Q: What does DFT-PBE give for AlB₅N₆ [P3m1, trigonal] (+1% strain applied along the [11̄00] axis)?
A: The calculated energy band gap is 3.35 eV.

In the lab, unstrained Ba2ZrTiO6 (alloy, Pm-3m) shows a band gap of 3.3 eV (diffuse reflectance).
Task: estimate the DFT (LDA) result for Ba₂ZrTiO₆ [P4/mmm, tetragonal] ((001) biaxial strain, ε = +1%).
Answer: calculated energy band gap 2.05 eV

Q: What does DFT (r2SCAN) give for Ta₅W₂C₇ [R3̄m, rhombohedral] (uniaxial ε_[11̄00] = +2%, ε⊥ = 0)?
A: The calculated energy band gap is 0.00 eV.

Task: estimate the vdW-DF result for Ge3Si5C5Sn3 [P3m1].
Answer: calculated energy band gap 0.00 eV